Simulation summary

Crystal	Symmetry	Case	observed	Functional	Remark	Result
rhombohedral ordered Hf₀.₇₅Zr₀.₂₅Co₂	R3m	-	-	r2SCAN+SOC	-	MAE density 0.25 MJ/m³; E_MAE 0.032 meV per magnetic atom; magnetocrystalline anisotropy field μ₀H_A 1.1 T; magnetic hardness parameter κ 0.96; theoretical (BH)_max 66 kJ/m³
MgLa in contact with Ge (110)	-	-	-	r2SCAN with HSE06 band edges	this method failed its lab check	barrier height Φ_Bp 0.15 eV
trigonal Ba₂(BO₃)Br	P3̄m1	antisite Br on the O sublattice, in the growth that favours it most	-	r2SCAN with HSE06 band edges	-	ΔE_f(q = +1) with the Fermi energy at the VBM -0.76 eV
Ba4Sn2O	P21/m	holes	-	r2SCAN+SOC	The undoped crystal's own electrons and holes change the coefficient by 10 μV/K or more up to 10²⁰ per cm³ at 300 K, up to 10²⁰ at 600 K and up to 10²⁰ at 900 K, and the second set's often at heavier doping and lower temperature too. Those values, of which some even have their sign reversed, hang on the overlap, and on giving electrons and holes the same relaxation time. r2SCAN can close a real gap. HSE06 gives these bands no gap	thermoelectric power (TEP) at 900 K with doping of 1e+20 per cubic centimetre -3 μV/K
monoclinic Ca₃Au₂In₄	C2/m	197Au Mössbauer effect	-	r2SCAN meta-GGA	-	quadrupolar splitting for Au 3.98 mm/s; electric field gradient V_zz at Au 37.6 ×10²¹ V/m²; quadrupole asymmetry parameter for gold 0.03
triclinic Ni₇Rh₂Cu₂	P1̄	-	-	r2SCAN+SOC	-	orbital moment per Rh atom for M ∥ [−0.08 1 0.51] 0.059 Bohr magnetons; orbital moment per Cu atom for M ∥ [−0.08 1 0.51] 0.002 Bohr magnetons; orbital moment per Rh atom for M ∥ [0.33 −0.14 1] 0.060 Bohr magnetons; orbital moment per Cu atom for M ∥ [0.33 −0.14 1] 0.003 Bohr magnetons
triclinic Ni₇IrZn₄	P1̄	-	-	r2SCAN meta-GGA	-	electric field gradient V_zz at Ir 10.6 ×10²¹ V/m²; quadrupole asymmetry parameter for iridium 0.30; Ir quadrupolar coupling constant C_Q (absolute value) 208 MHz; maximum iridium nuclear quadrupole resonance (NQR) frequency 106 MHz
P3221 SiO2(10-10) on Pca21 Bi2MoO6(120)	-	-	-	r2SCAN+rVV10	-	work of separation W_sep 1.66 J/m²; potential step due to the interface dipole 0.15 eV
ScMnPt2	Pmmm	-	-	r2SCAN+SOC	-	Sc orbital magnetic moment (spin quantization axis along c) -0.013 Bohr magnetons; Mn orbital magnetic moment (spin quantization axis along c) 0.001 Bohr magnetons; μ_orb of Sc (spins ∥ b) -0.010 Bohr magnetons; μ_orb of Mn (spins ∥ b) 0.015 Bohr magnetons
tetragonal scheelite BiVO₄	-	vanadium interstitial	-	DD-RSH-CAM	-	ε(0/2+) − E_v 2.06 eV; E_c − ε(0/2+) 1.85 eV
tetragonal BaAu₂S₂	I4₁/amd	-	optical gap 2.49 eV (at an unstated temperature)	GW (G₀W₀@r2SCAN)	-	calculated E_g 2.98 eV
tetragonal RhSnIrO₆	P4₂nm	-	-	r2SCAN meta-GGA	-	electric field gradient V_zz at Rh 0.79 ×10²¹ V/m²; quadrupole asymmetry parameter for rhodium 0.16; electric field gradient V_zz at Ir -16.0 ×10²¹ V/m²; quadrupole asymmetry parameter for iridium 0.87
Cr (110)–WC-terminated W₂C (110) (ζ-Fe2N structure) interface	-	-	-	r2SCAN+rVV10	-	contact angle θ 56 deg
tetragonal FePd₅Zn₄	P4/mmm	-	-	r2SCAN+SOC	-	Fe orbital magnetic moment (spin quantization axis along c) 0.057 Bohr magnetons; orbital moment μ_L of Fe for spins parallel to the a axis 0.050 Bohr magnetons
rhombohedral Y₃FeCo₆Ni₂	R3̄m	-	-	r2SCAN+SOC	-	Fe orbital magnetic moment (spin quantization axis along c) 0.056 Bohr magnetons
monoclinic LuBiO₃	C2/c	Pb at the Bi position, in the growth that favours it most	-	r2SCAN with HSE06 band edges	-	ΔE_f(q = +1) with the Fermi energy at the VBM 0.01 eV